* aluminum oxide Al2O3 in R3m, uniaxial [0001] strain of +2.4%: rigid-ion Morse (force field) (remark: without LO-TO splitting) highest Γ-point phonon frequency 874 cm-1; vs observed: unstrained Al2O3 (corundum, R-3c): highest zone-centre phonon 751 cm⁻¹ (ceramic, Raman backscattering)
* tin molybdenum sulfide SnMoS4 in P-6m2: PET-MAD-S 1.6+D3(BJ) (machine-learned potential) (remark: without LO-TO splitting) highest Γ-point phonon frequency 412 cm-1
* NbNa2NO6 in R32, P = 10 GPa: DFT (PBE) computed minimum direct energy gap 1.832 eV
* LaScO3 in P3m1: DFT (PBEsol) (remark: doubtful) formation energy per atom -3.4 eV atom⁻¹
* Ga2B2N3P in Pmm2, at 2 GPa: DFT (LDA) (remark: doubtful) reciprocal of the direction-averaged inverse hole effective mass 1.159 m_0
* lutetium gallium aluminum oxide LuGa2AlO6 in Cm: DFT (PBEsol) average distance from the Lu site to its 6 nearest neighbors 2.202 angstrom
* Ba3CdF8 in Pm, +1.2% uniaxial strain along [100]: DFT (PBEsol) longest Ba–neighbour distance in the first coordination sphere 2.999 angstrom, ⟨ε_⊥⟩ -0.316 %
* scandium aluminum nitride Sc5AlN6 in C2/m, uniaxial [100] strain of -1%: DFT (PBE) length of lattice vector a 9.845 angstrom, b-axis length 4.492 angstrom, lattice constant c 6.294 angstrom, crystal density 4.214 g/cm^3, average nearest-neighbor distance 2.177 angstrom, shortest bond length from Sc to its first coordination sphere 2.192 angstrom
* hafnium sulfide HfS2, free-standing 2D crystal, lattice parameters set to PtS2 values: PET-OMAD-S (machine-learned potential) (remark: without LO-TO splitting) highest Γ-point phonon frequency 326 cm-1
* intermetallic Au5Cu3Sn8 in P2/m, uniaxial [001] strain of +2%: DFT (PBEsol) length of lattice vector a 7.408 angstrom, b-axis length 4.195 angstrom, lattice constant c 10.84 angstrom, crystal density 10.47 g/cm^3, average nearest-neighbor distance 2.708 angstrom, shortest bond length from Au to its first coordination sphere 2.610 angstrom
* intermetallic Mo6IrPt in Pm-3: DFT (PBE) B_0 274 GPa
* intermetallic NiAgCu2 in R3m, uniaxial [0001] strain of +1%: DFT (PBE) volume 13 Å3/atom
* tantalum arsenide TaAs in I41md, (110) biaxial strain, ε_∥ = +3%, ε_⊥ = 0: DFT (r2SCAN) strain energy 41.17 meV atom⁻¹, mean in-plane stress σ_∥ (positive = tensile) 11.72 GPa
* T2-Al2MgC2, (0001) plane strained biaxially by +2.4%: GLLB-SC reciprocal of the direction-averaged inverse hole effective mass 0.694 m_0
* SiTa in P63/mmc: DFT (PBEsol) formation energy per atom -0.3 eV atom⁻¹
* face-centered cubic Pd, (001) biaxial strain, ε_∥ = +2%, ε_⊥ = 0: DFT (PBE) average DOS within approximately ±0.2 eV of the Fermi level 2.332 states/eV per atom, average band velocity magnitude at E_F 2.683 10⁵ m/s, strain energy 13.98 meV atom⁻¹, mean in-plane stress σ_∥ (positive = tensile) 6.326 GPa